Computed values

DFT-PBEsol run on orthorhombic CoFeMn2 in Amm2, biaxially strained by +1% in the (001) plane, cell otherwise fixed finished: density of states within about 0.2 eV of the Fermi level = 1.338 states/eV per atom, energy relative to the unstrained cell = 4.457 meV/atom, mean in-plane stress, positive in tension = 6.936 GPa
r2SCAN-L run on rock-salt vanadium(III) nitride, 12 GPa finished: volume = 8.4 Å³/atom; vs lab value: VN (Fm-3m) at ambient pressure: volume = 8.77 Å³/atom (diffraction)
DFT-HSE06 run on rhombohedral BiBa4O6 in R-3c, ε_biax = +1.2% in the (10-10) plane finished: density of states within about 0.4 eV of the Fermi level = 0.227 states/eV per atom, energy relative to the unstrained cell = 2.299 meV/atom, mean in-plane stress, positive in tension = 1.567 GPa
RS-DDH run on monoclinic Si3TeO8 in C2 finished: computed smallest direct gap = 7.018 eV
DFT-HSE06 run on rhombohedral Pb3Sn2S2Se3 in R3m finished: computed band gap = 0.35 eV
DFT-PBEsol run on monoclinic VTi3B4 in Cm, +1.5% axial strain in the [100] direction finished: density of states within about 0.2 eV of the Fermi level = 0.481 states/eV per atom, energy relative to the unstrained cell = 2.378 meV/atom, uniaxial stress, positive in tension = 5.856 GPa
DFT-r2SCAN run on tetragonal CoYC in P4_2/mmc finished: volume = 15.2 Å³/atom
r2SCAN+rVV10 run on trigonal W2NbSe4Te2 in P3m1 finished: volume = 23.3 Å³/atom
DFT-PBEsol run on orthorhombic Fe2Ba3O5 in Immm finished: net magnetic moment = 0.59 μB/atom
DFT-r2SCAN run on orthorhombic InCa2 in Pnma finished: volume = 32.2 Å³/atom; vs lab value: volume = 32.53 Å³/atom (diffraction)
SOGGA11 run on tetragonal Al4P3Bi in I-42m finished: formation energy = -0.54 eV/atom
LAK run on Mo2Pt3 in P3m1, at 12 GPa finished: density of states within about 0.2 eV of the Fermi level = 0.780 states/eV per atom
DFT-PBEsol run on rhombohedral Zr2SnSrO6 in R3 finished: shear modulus (Hill average) = 34.13 GPa, Young's modulus (Hill average) = 89.58 GPa, elastic constant C11 = 189.5 GPa, elastic constant C12 = 103.6 GPa, elastic constant C13 = 57.31 GPa
DFT-r2SCAN run on rhombohedral Nb2LiKS6 in R3 finished: volume = 25.9 Å³/atom
DFT-HSE06 run on rhombohedral ZnBa2SeO6 in R-3m finished: computed band gap = 3.04 eV
DFT-PBEsol run on orthorhombic AlAgRu3Mo3 in Pmm2 finished: bulk modulus = 240 GPa
DFT-HSE06 run on orthorhombic GaMn3 in Pmm2 finished: Poisson's ratio (Hill average) = 0.236, longitudinal speed of sound in a polycrystal = 4.255 km/s, transverse speed of sound in a polycrystal = 2.500 km/s, elastic Debye temperature = 323.0 K
SevenNet-0 (machine-learned potential) run on orthorhombic Rh5RuMoTa in Pmm2 finished: formation energy = -0.38 eV/atom
vdW-DF-C09 run on orthorhombic AlHfGe in Cmcm finished: density of states within about 0.2 eV of the Fermi level = 0.427 states/eV per atom
r2SCAN+rVV10 run on monoclinic Al5PtNi2Co2 in P2/m finished: computed band gap = 0.00 eV
DFT (LDA) run on Mo2NbSnS8 in Amm2, -0.8% uniaxial strain along [001] finished: density of states within about 0.4 eV of the Fermi level = 0.464 states/eV per atom
vdW-DF-cx run on trigonal MoTiSe2Te2 in P3m1 finished: computed band gap = 0.00 eV
PET-MAD-S 1.6 (machine-learned potential) run on tetragonal Li2MgSiS4 in I-42m (remark: without LO-TO splitting) finished: highest zone-center phonon frequency = 518 cm-1
DFT-PBEsol run on monoclinic Sc2Ca2O5 in C2/m finished: formation energy = -3.34 eV/atom
r2SCAN0 run on tetragonal GaInCuAgSe4 in I-4, ε_biax = +3% in the (100) plane finished: computed band gap = 1.82 eV
DFT-HSE06 run on orthorhombic Pt4Zr2HfGe4 in Immm, 6 GPa finished: computed band gap = 0.00 eV
PET-OMAD-S+D3(BJ) (machine-learned potential) run on C31H16Br2N9 in P-1, at 3 GPa finished: volume = 9.9 Å³/atom; vs lab value: C31H16Br2N9 (P-1) at ambient pressure: volume = 12.22 Å³/atom (293 K, diffraction)
PET-OMat-S (machine-learned potential) run on RuPtAl2 in P4/mmm finished: shear modulus (Hill average) = 105.2 GPa, Young's modulus (Hill average) = 267.1 GPa, elastic constant C11 = 326.8 GPa, elastic constant C12 = 122.9 GPa, elastic constant C13 = 134.6 GPa, elastic constant C33 = 302.8 GPa
DFT-HSE06 run on cubic Pd7Fe in Fm-3m, biaxially strained by +2.25% in the (110) plane, cell otherwise fixed finished: net magnetic moment = 0.74 μB/atom
RPA@r2SCAN run on tetragonal PdCoAs in P4/nmm finished: formation energy = -0.33 eV/atom
DFT-r2SCAN run on triclinic Ag2SrGeS2Se2 in P1, ε_biax = -3% in the (010) plane finished: strain normal to the (010) plane = 5.023 %
r2SCAN+rVV10 run on Ba4Pd in Pm-3m, on the lattice of Ba4Ni finished: density of states within about 0.2 eV of the Fermi level = 0.788 states/eV per atom